DFT results

GaYN2 (P3m1); PBE; calculated band gap 0.85 eV
orthorhombic SnSi3C4 (Amm2), uniaxially strained by +0.8% along [100]; HSE06@PBE; calculated band gap 1.77 eV
w-boron nitride (P6_3mc), (0001) biaxial strain, ε = -2.25%; GW (G0W0 from PBEsol); calculated band gap 6.53 eV [lab value: unstrained BN (hexagonal, P63/mmc): band gap = 6.4 eV (approximate)]
FeSb2S4 (Pnma); r2SCAN (remark: doubtful: the k-points may have missed a band edge, or a crossing of bands); calculated band gap 0.55 eV
monoclinic Ga4Al2SbPAs4 (C2), +2% biaxial (001) strain at constant perpendicular cell length; HSE06@PBE; calculated band gap 1.07 eV
1T-SnSSe; HSE06; calculated band gap 1.36 eV [lab value: SnSSe (alloy, P-3m1): band gap = 1.59 eV (nanostructure, diffuse reflectance)]
GaB3N2P2 (P-6m2), on the lattice of AlB3N2P2; vdW-DF-cx; calculated band gap 0.67 eV
cubic perovskite lanthanum aluminate, uniaxially strained by +1% along [001]; WC; calculated band gap 3.24 eV [lab value: unstrained LaAlO3 (amorphous): band gap = 5.6 eV]
Hg3Zn5Te8 (P3m1); PBE (remark: doubtful: the gap is so narrow that the bands may be crossed or inverted); calculated band gap 0.03 eV
orthorhombic WMo (Cmmm), +1.5% biaxial (010) strain at constant perpendicular cell length; PW91; calculated band gap 0.00 eV
orthorhombic disilicon dinitride oxide (Cmc2_1); B3LYP; calculated band gap 6.92 eV
orthorhombic PtCo2Al6 (Immm); PBE; calculated band gap 0.00 eV
D019 Mg3Sn; PBEsol; calculated band gap 0.00 eV
tetragonal Zr2N (P4_2/mnm), uniaxially strained by +2.4% along [001]; optB88-vdW; calculated band gap 0.00 eV
cubic rubidium bromide (Pm-3m), applied [001]–[110] shear of +6.75%; LDA; calculated band gap 4.12 eV [lab value: unstrained RbBr (rock salt, Fm-3m): band gap = 7.2 eV (mostly low-temperature values)]
monoclinic Cd2STe (Cm); optB88-vdW; calculated band gap 0.17 eV
Sc2LaAlO6 (R3), on the lattice of Sc2InAlO6; PBE0; calculated band gap 6.77 eV
cubic cuprous oxide (Pn-3m), at 3 GPa; GW (G0W0 from PBEsol); calculated band gap 1.22 eV [lab value: Cu2O (Pn-3m) at ambient pressure: band gap = 2.1 eV (direct)]
tetragonal strontium titanate (I4/mcm), uniaxial ε_[001] = +2%, ε_⊥ = 0; LDA; calculated band gap 1.90 eV [lab value: SrTiO3 (perovskite, I4/mcm): band gap = 3.25 eV (single crystal, 8 K, time-gated photoluminescence)]
trigonal MgZn5Se6 (P3m1), +1.6% biaxial (10-10) strain at constant perpendicular cell length; HSE06@PBE; calculated band gap 2.43 eV
orthorhombic SnC3 (Imm2); vdW-DF; calculated band gap 0.00 eV
tetragonal mercurous bromide (I4/mmm), uniaxially strained by +1.6% along [100]; HSE06@PBE; calculated band gap 2.69 eV
trigonal Sc2InN3 (P-3m1); HSE06; calculated band gap 2.14 eV
trigonal In2GaP2As (P3m1), in the In2GaP2Sb lattice; HSE03; calculated band gap 0.54 eV
trigonal ZrSi3O8 (P3m1); r2SCAN; calculated band gap 5.04 eV
SnReS2Te2 (Pmn21); LDA; calculated band gap 0.00 eV
tetragonal zinc phosphide; PBEsol; calculated band gap 0.24 eV [lab value: band gap = 1.5 eV (300 K, direct)]
LaLuO3 (P3m1), +1.5% biaxial strain in the (0001) plane; PBE; calculated band gap 3.58 eV [lab value: unstrained LaLuO3 (perovskite, Pnma): optical gap = 5.6 eV]
trigonal In2AlAs2Sb (P3m1), -2.4% biaxial (0001) strain at constant perpendicular cell length; PBEsol; calculated band gap 0.00 eV
cubic Sr2FeSeO6 (Fm-3m), in the Sr2FeSO6 lattice; PBEsol; calculated band gap 0.00 eV
orthorhombic K2Na2GeSe4 (Fddd); PBEsol; calculated band gap 1.38 eV
trigonal ScGaN2 (P-3m1), in the ScInN2 lattice; HSE06; calculated band gap 1.48 eV